Ga4P3Sb in Cm, (010) surface, 7.9 Å film / HISS+SOC (remark: doubtful: it includes the strain energy of another functional's geometry) / surface energy γ: 0.7 J/m^2
CaPtGeSi2(100) slab in I4mm, tetragonal, 12.8-Å-thick slab / r²SCAN / surface energy γ: 0.9 J/m^2
La4As2SbBi in P2/m, monoclinic / TM / mean density of states in a window of roughly ±0.4 eV centred on E_F: 0.201 states/eV per atom
Mg3Sc4Rh in P4/mmm, tetragonal, neutral vacant Sc site (12-fold site), 32 atoms per supercell / r²SCAN (remark: doubtful) / total magnetization of the cell: 1.734 Bohr magnetons
Zn2GeSi2O8 in C2/m, monoclinic, Sb-for-Si substitution, 16.7% Sb doping / GGA-PBEsol / total magnetization of the cell: 0.926 Bohr magnetons / maximum spin magnetic moment on a single atom: 0.183 Bohr magnetons
NbMoS3Se in P1, triclinic / GFN1-xTB (tight binding) / mean density of states in a window of roughly ±0.4 eV centred on E_F: 0.636 states/eV per atom
Al5P3Sb2 in Imm2 / HSE / computed largest gap near E_F: 1.344 eV / computed HOMO-LUMO gap: 1.344 eV
Fe5Ga in C2/m, monoclinic / DFT-LDA / mean density of states in a window of roughly ±0.4 eV centred on E_F: 0.772 states/eV per atom / DOS spin polarization near E_F: -5.07 % / maximum spin magnetic moment on a single atom: 2.303 Bohr magnetons
Pt4Ni3Ga(100) slab in I4/mmm, tetragonal, 3.8-Å-thick slab / r²SCAN / magnetic moment: 0.5 μB/atom
Heusler TaRu2Al in Fm-3m, cubic / GGA-PBEsol / lattice parameter a: 6.123 Å / D_calc: 11.86 g/cm^3 / mean nearest-neighbor separation: 2.651 Å / average distance d_avg from Ru to the 8 nearest atoms: 2.651 Å [measured: a = 6.13 Å (powder X-ray diffraction)]
ordered FeCo2In0.75Ga0.25 in Pm-3m, cubic / DFT-LDA / computed VBM–CBM gap: 0.0 eV
Mg6Ga5N in R-3c, rhombohedral, neutral Mg self-interstitial, 24 atoms per supercell / r²SCAN / mean density of states in a window of roughly ±0.4 eV centred on E_F: 0.291 states/eV per atom
CeNiSi4 in Cmcm, orthorhombic / DFT-LDA (remark: doubtful: it includes the strain energy of another functional's geometry) / enthalpy of formation: -0.5 eV atom⁻¹
Ca8N4Se in I-4m2, tetragonal, neutral Ca self-interstitial, vs. pure elements, 26 atoms/cell / DFT-LDA (remark: doubtful: it includes the strain energy of another functional's geometry) / E_f: 0.7 eV
Ta3Mo5(100) slab in I4/mmm, tetragonal, 6.7-Å-thick slab / GGA-PBEsol / surface energy γ: 3.2 J/m^2
YCu2Zn3 in P6/mmm, hexagonal, Au-for-Cu substitution, on 1 of 12 sublattice sites / GGA-PBEsol / mean density of states in a window of roughly ±0.4 eV centred on E_F: 0.453 states/eV per atom